DFT results

Task: estimate the GGA-PBEsol result for the (100) face of Ni₅Ba₂Ge₄ (space group C2/m, monoclinic) (film thickness 10.8 Å).
Answer: vacuum work function 3.04 eV

Measurements on the (111) surface of Pd (Fm-3m) find a work function of 5.55 eV ((111) face).
Q: What does GGA-PBEsol give for the (111) face of fcc Pd (film thickness 17.9 Å)?
A: The vacuum work function is 5.37 eV.

Q: What does GGA-PBEsol give for Ta-site Zr (Zr_Ta) in TaTiC₂ (space group R3̄m, rhombohedral) (substitution level 1/8)?
A: The energy of substitution is -0.37 eV.

Q: What does GGA-PBE give for P-site C (C_P) (3-fold site) in InBP₂ (space group R3m, rhombohedral) (-1% biaxial strain in the (0001) plane (indexed on the ordered cell), 1 in 14)?
A: The mean dopant-site bond length (CN = 3) is 1.672 Å and the atomic volume change ΔΩ/Ω_0 is -1.817 %.

Q: What does PET-OMAD-S (machine-learned potential) give for Hf2ZrCN2 (space group Imm2)?
A: The lowest optical phonon frequency at Γ (imaginary shown as negative) is 135.1 cm⁻¹.

Q: What does rev-vdW-DF2 give for an atomically thin sheet of Ga₂Se₂Te (space group R3̄m, rhombohedral) (2 layers thick)?
A: The electronic density of states near the Fermi level (within about 0.2 eV) is 0.291 states/eV per atom.

Q: What does PW91 give for a slab cut parallel to the (110) plane of PtCs₂Br₆ (~8 Å thick, indexed on the ordered crystal's axes)?
A: The calculated energy band gap is 1.66 eV.

Task: estimate the r2SCAN meta-GGA result for W-site Nb (Nb_W) in MoWO₆ (space group P4mm, tetragonal) (substitution level 1/4) (remark: doubtful: the cell's symmetry or starting geometry may have kept it from a lower structure).
Answer: total magnetic moment per cell 0.109 Bohr magnetons and max. atomic spin moment m_s 0.010 Bohr magnetons